DFT results

TaZr₃N₄ (space group Pm-3m, No. 221) was studied in r2SCAN, where its net spin moment equals 0.00 μ_B/atom. Experimentally, Sb2O5 (C2/c) has a volume of 11.37 Å³/atom (diffraction). Sb₂O₅ (space group C2/c, No. 15) (spin-restricted) was studied in r2SCAN, where its V/N equals 11.5 Å^3/atom. Experiment gives Ti2O3 (α-Al2O3 type, R-3c) a bulk modulus of 207.29 GPa (300 K, adiabatic, Hill average of single-crystal constants, ultrasonic pulse). Within r2SCAN+U, Ti2O3 (space group Fddd) is found to have a compression modulus of 150 GPa. In the lab, PbO2 (Pbcn) shows a density of 9.87 g/cm³ (scrutinyite). In the lab, PbO2 (P42/mnm) shows a cohesive energy of 232 kcal/mol. Within r2SCAN, alpha-PbO2 (space group Pbcn) is found to have a density of 9.66 g/cm3, a decomposition energy (negative if stable) of -44 meV/atom and an atomization energy per atom of 3.80 eV per atom. In the lab, AgAsO3 (Pca21) shows a volume of 13.57 Å³/atom (diffraction). Within r2SCAN, AgAsO₃ (space group F-43m, No. 216) is found to have a V/N of 11.3 Å^3/atom. Al₄La₃SrO₁₂ (space group P4/mmm, No. 123) was studied in r2SCAN, where its E_f equals -3.43 eV per atom. Within r2SCAN, Nb₃HfO₆ (space group R-3, No. 148) is found to have a V/N of 14.0 Å^3/atom. Cu₃InB₂O₆ (01-15) (space group R-3, No. 148) was studied in r2SCAN (remark: may be polar), where its γ_surf equals 0.75 J/m^2.